Simulation summary

With vdW-DF-cx, we obtain for alpha-nitrogen (N) (initialized in the P213 phase) a calculated band-gap energy of 6.96 eV. As measured, N2 (Pa-3) has an optical gap of 8.5 eV (film, 6 K, VUV absorption). With MACE-MPA-0 (machine-learned potential), we obtain for ScHf3Co8 (R3m, rhombohedral) a formation enthalpy of -0.37 eV/atom. With N12, we obtain for Sc3Ti5N8 (R-3m) (remark: doubtful: it includes the strain energy of another functional's geometry) a formation enthalpy of -1.68 eV/atom. With HSE06 hybrid DFT, we obtain for Cs2NiTeO6 (P-3m1) a calculated direct gap Eg,dir of 3.334 eV. With r2SCAN+rVV10, we obtain for Ti2MoS2Se4 (P3m1, trigonal) an atomic volume of 21.4 Å³/atom. Calculations on Fe3Al2Si (P-3m1, trigonal) (-1% isotropic strain within the (0001) plane) with PBEsol+DMFT yield a largest long-lived d-shell local moment in the paramagnetic state of 0.308 Bohr magnetons, a max. instantaneous d moment of 1.623 Bohr magnetons and a quasiparticle mass renormalization of 1.431. With vdW-DF2, we obtain for YInI (P-3m1) a formation enthalpy of -0.95 eV/atom. With SOGGA11, we obtain for Ba2IrZnSe6 (Fm-3m, cubic) a calculated band-gap energy of 0.00 eV.